Computed values

According to PET-OMat-S (machine-learned potential), B2 Ce3 N3 Ni2 (space group I4/mmm) (+1% (001) biaxial strain) has a V/N of 13.1 Å^3/atom. Experiment gives unstrained B2 Ce3 N3 Ni2 (I4/mmm) a volume of 13.01 Å³/atom (diffraction).

According to HSE06 hybrid DFT, BaCa₃S₄ (barium calcium sulfide) (space group Cmmm) (Cmmm-type ordering) has a V/N of 25.6 Å^3/atom.

At the r2SCAN meta-GGA level, Al2 Ga3 P2 Sb3 (space group I4̄m2) shows a V/N of 25.3 Å^3/atom.

At the GFN1-xTB (tight binding) level, C3 Si7 (space group Cm) (+0.8% (001) biaxial strain) shows a V/N of 15.1 Å^3/atom.

According to r2SCAN meta-GGA, BaAu2Al2 (space group P4/nmm) (at 0.5 GPa) has a V/N of 22.5 Å^3/atom.

According to PET-MAD-S 1.6 (machine-learned potential), Ge1 Se1 Sn1 (space group P4/nmm) has a V/N of 24.9 Å^3/atom.

According to r2SCAN meta-GGA, Ru₆Al intermetallic (space group R3̄) has a V/N of 14.1 Å^3/atom.

According to HSEsol, BaPtAl₂ intermetallic (space group Cmcm) has a V/N of 23.8 Å^3/atom.